Simulation summary

Hf3ZrCN3 (Pmm2), -1% biaxial strain in the (001) plane by DFT (PBEsol) -> volume 11.5 Å³ per atom
cotunnite-type SrH2 (Pnma) by DFT (PBE) -> volume 15.0 Å³ per atom [lab value: volume = 14.93 Å³/atom (293 K, diffraction)]
MnRuCo2Pt2Ni2 (P4/mmm), -2.4% biaxial strain in the (001) plane by SevenNet-0 (machine-learned potential) (remark: doubtful: it relaxed to a cell whose proportions differ from the given one's by over 8%) -> volume 12.6 Å³ per atom
TiHfRu2N2 (P4mm) by DFT-LDA -> volume 12.0 Å³ per atom
monoclinic Cu5Pt (C2/m), +0.5% uniaxial strain along [001] by DFT (PBEsol) -> volume 12.1 Å³ per atom
sudburyite (PdSb) (P63/mmc), started as P63/mmc by LAK -> volume 22.2 Å³ per atom [lab value: volume = 20.10 Å³/atom (diffraction)]
tetragonal ZrO2, +1.2% biaxial strain in the (001) plane by optB88-vdW -> volume 11.7 Å³ per atom [lab value: unstrained ZrO2 (P42/nmc): volume = 11.13 Å³/atom (diffraction)]
orthorhombic B6N5P (Amm2) by r2SCAN+D3(BJ) -> volume 10.0 Å³ per atom
Ag5PS4Cl2 (Amm2), +2% uniaxial strain along [001] by r2SCAN meta-GGA -> volume 21.7 Å³ per atom [lab value: unstrained Ag5PS4Cl2 (Amm2): volume = 21.53 Å³/atom (diffraction)]
tetragonal HgNa2I4 (I-4) by PET-OMat-S (machine-learned potential) -> volume 46.7 Å³ per atom
rhombohedral In (R-3m) by PET-OMat-S (machine-learned potential) (remark: doubtful) -> volume 27.5 Å³ per atom [lab value: In (I4/mmm): volume = 26.02 Å³/atom (diffraction)]
tetragonal Co2RuTa (P4/mmm) by DFT-LDA -> volume 12.2 Å³ per atom
monoclinic Cu7Ni (C2/m) by DFT (PBEsol) -> volume 11.3 Å³ per atom
orthorhombic CuCo2Ru (Imm2), -3% uniaxial strain along [010] by SevenNet-0 (machine-learned potential) -> volume 12.0 Å³ per atom
monoclinic Nb3TaP4 (C2), -1.5% biaxial strain in the (010) plane by PET-OMAD-S (machine-learned potential) -> volume 15.3 Å³ per atom
rock-salt HfN by r2SCAN+rVV10 -> volume 11.4 Å³ per atom [lab value: volume = 11.53 Å³/atom (diffraction)]